NaCl-type gallium telluride, +4.5% shear strain between [001] and [110] by r2SCAN meta-GGA (remark: without LO-TO splitting) -> highest optical phonon frequency at Γ 80 cm^-1 [experimental value: unstrained GaTe (monoclinic layered, C2/m): highest zone-centre phonon = 283 cm⁻¹ (single crystal, 300 K, micro-Raman)]
BAl3P3As (#156) by r2SCAN+D3(BJ) (remark: without LO-TO splitting) -> highest optical phonon frequency at Γ 698 cm^-1
MgHfFe4 (#216) by GGA-PBEsol (remark: without LO-TO splitting) -> highest optical phonon frequency at Γ 350 cm^-1
HfSn3S7Se (#160) by PET-OMat-S (machine-learned potential) (remark: without LO-TO splitting) -> highest optical phonon frequency at Γ 315 cm^-1
AgCo4Sn (F-43m) by GGA-PBEsol (remark: without LO-TO splitting) -> highest optical phonon frequency at Γ 348 cm^-1
K3InBr4 (I4/mmm), +1.2% biaxial strain in the (001) plane by r2SCAN meta-GGA (remark: without LO-TO splitting) -> highest optical phonon frequency at Γ 125 cm^-1
Ba3SiO5 (tribarium silicate) (#140) by r2SCAN meta-GGA (remark: without LO-TO splitting) -> highest optical phonon frequency at Γ 899 cm^-1
MgPt2Sn (#139) by MACE-MPA-0 (machine-learned potential) (remark: doubtful: it relaxed to a cell whose proportions differ from the given one's by over 8%; without LO-TO splitting) -> highest optical phonon frequency at Γ 268 cm^-1
La3Y3Zn3AlSn2 (#44) by GGA-PBEsol (remark: without LO-TO splitting) -> highest optical phonon frequency at Γ 235 cm^-1
YLuPAsO8 (#119) by GGA-PBEsol (remark: without LO-TO splitting) -> highest optical phonon frequency at Γ 1028 cm^-1
AsOF (#33), +3% uniaxial strain along [001], other dimensions held by HSE06+D3(BJ) (remark: without LO-TO splitting) -> highest optical phonon frequency at Γ 840 cm^-1
Ba2Ga2O5 (C2/m) by r2SCAN meta-GGA (remark: without LO-TO splitting) -> highest optical phonon frequency at Γ 653 cm^-1